{"compound": "BaSrSiS4", "space_group": "P21/m", "method": "r2SCAN+U ΔSCF, scaled to measurement", "estimated E_abs (Ce³⁺, lowest 4f→5d) [eV]": 3.16}
{"compound": "GdBrF₂", "space_group": "R-3m", "method": "r2SCAN+U ΔSCF, scaled to measurement", "estimated E_abs (Ce³⁺, lowest 4f→5d) [eV]": 4.77}
{"compound": "KGd(CO₃)₂", "space_group": "C2/c", "method": "PBEsol ΔSCF, scaled to measurement", "estimated E_abs (Ce³⁺, lowest 4f→5d) [eV]": 3.44}
{"compound": "KSr₂Si₄O₁₀F", "space_group": "P-1", "method": "PBEsol ΔSCF, scaled to measurement", "estimated E_abs (Ce³⁺, lowest 4f→5d) [eV]": 3.66}
{"compound": "Ca3Al3SbSi2O14", "space_group": "P321", "method": "PBEsol ΔSCF, scaled to measurement", "estimated E_abs (Ce³⁺, lowest 4f→5d) [eV]": 3.51}
{"compound": "calcite LuBO3", "space_group": "R-3c", "method": "PBEsol ΔSCF, scaled to measurement", "estimated E_abs (Ce³⁺, lowest 4f→5d) [eV]": 3.74}
{"compound": "Gd(SeO3)Cl", "space_group": "Pnma", "method": "r2SCAN+U ΔSCF, scaled to measurement", "estimated E_abs (Ce³⁺, lowest 4f→5d) [eV]": 3.70}
{"compound": "Sr₃B₂S₆", "space_group": "C2/c", "method": "r2SCAN+U ΔSCF, scaled to measurement", "estimated E_abs (Ce³⁺, lowest 4f→5d) [eV]": 2.66}
{"compound": "BaGdCl5", "space_group": "C2/c", "method": "PBEsol ΔSCF, scaled to measurement", "estimated E_abs (Ce³⁺, lowest 4f→5d) [eV]": 3.54}
{"compound": "GdHO (gadolinium oxyhydride)", "space_group": "F-43m", "method": "r2SCAN+U ΔSCF, scaled to measurement", "estimated E_abs (Ce³⁺, lowest 4f→5d) [eV]": 2.49}
{"compound": "Y(CO3)F", "space_group": "P-62c", "method": "r2SCAN+U ΔSCF, scaled to measurement", "estimated E_abs (Ce³⁺, lowest 4f→5d) [eV]": 4.77}
{"compound": "Ba₅(PO₄)₃Cl (barium chlorophosphate)", "space_group": "P6₃/m", "method": "r2SCAN+U ΔSCF, scaled to measurement", "estimated E_abs (Ce³⁺, lowest 4f→5d) [eV]": 3.78}
{"compound": "Sr₃Al₂As₄", "space_group": "C2/c", "method": "r2SCAN+U ΔSCF, scaled to measurement", "estimated E_abs (Ce³⁺, lowest 4f→5d) [eV]": 2.09}
{"compound": "YSeCl", "space_group": "Pmmn", "method": "r2SCAN+U ΔSCF, scaled to measurement", "estimated E_abs (Ce³⁺, lowest 4f→5d) [eV]": 3.09}
{"compound": "YAlO3", "space_group": "P63cm", "method": "PBEsol ΔSCF, scaled to measurement", "estimated E_abs (Ce³⁺, lowest 4f→5d) [eV]": 2.98}
{"compound": "rhombohedral gadolinium oxyfluoride", "method": "PBEsol ΔSCF, scaled to measurement", "estimated E_abs (Ce³⁺, lowest 4f→5d) [eV]": 3.52}
{"compound": "La2MgHfO6", "space_group": "R-3", "method": "r2SCAN+U ΔSCF, scaled to measurement", "estimated E_abs (Ce³⁺, lowest 4f→5d) [eV]": 3.72}
{"compound": "CaCO₃ (calcium carbonate)", "space_group": "P-1", "method": "r2SCAN+U ΔSCF, scaled to measurement", "estimated E_abs (Ce³⁺, lowest 4f→5d) [eV]": 3.73}
{"compound": "LaSiO₃F", "space_group": "P-62c", "method": "r2SCAN+U ΔSCF, scaled to measurement", "estimated E_abs (Ce³⁺, lowest 4f→5d) [eV]": 4.53}
{"compound": "YAG (yttrium aluminum garnet)", "method": "r2SCAN+U ΔSCF, scaled to measurement", "estimated E_abs (Ce³⁺, lowest 4f→5d) [eV]": 2.66}
{"compound": "Gd₃NCl₆", "space_group": "P-1", "method": "PBEsol ΔSCF, scaled to measurement", "estimated E_abs (Ce³⁺, lowest 4f→5d) [eV]": 3.18}
{"compound": "Ca₂YSbO₆", "space_group": "R-3", "method": "r2SCAN+U ΔSCF, scaled to measurement", "estimated E_abs (Ce³⁺, lowest 4f→5d) [eV]": 2.94}
{"compound": "BaHI (barium hydride iodide)", "space_group": "P4/nmm", "method": "PBEsol ΔSCF, scaled to measurement", "estimated E_abs (Ce³⁺, lowest 4f→5d) [eV]": 3.17}
{"compound": "BaSiO₃ (barium metasilicate)", "space_group": "P2₁2₁2₁", "method": "PBEsol ΔSCF, scaled to measurement", "estimated E_abs (Ce³⁺, lowest 4f→5d) [eV]": 3.71}